According to r²SCAN, TiNbS₂ in Imm2, no. 44 (spin polarization neglected) has a volume per atom of 15 Å³/atom.
According to r²SCAN, Rb₂AgNbS₄ in Fddd, no. 70 has a volume per atom of 30 Å³/atom. In the lab, it shows a volume of 29.60 Å³/atom (diffraction).
At the r²SCAN+rVV10 level, CuSO₄ in Cmcm, no. 63 shows a volume per atom of 11 Å³/atom. Experiment gives CuSO4 (Pnma) a volume of 11.30 Å³/atom (diffraction).
At the GGA-PBE level, SrCu₂SiSe₄ in Ama2, no. 40 shows a volume per atom of 26 Å³/atom.
At the r²SCAN+rVV10 level, Fr2HgGeTe4 in I-42m shows a volume per atom of 39 Å³/atom.
At the GGA-PBE level, Sc₃Ni₄Sb₃ in P3m1, no. 156 shows a volume per atom of 18 Å³/atom.
According to r²SCAN, Li₂CuScO₄ in I4̄m2, no. 119 has a volume per atom of 9 Å³/atom.
According to r²SCAN+U, Mn₃(PO₄)₂ in Cmce, no. 64 has a volume per atom of 11 Å³/atom. In experiments on Mn3(PO4)2 (P21/c), the volume is 12.00 Å³/atom (diffraction).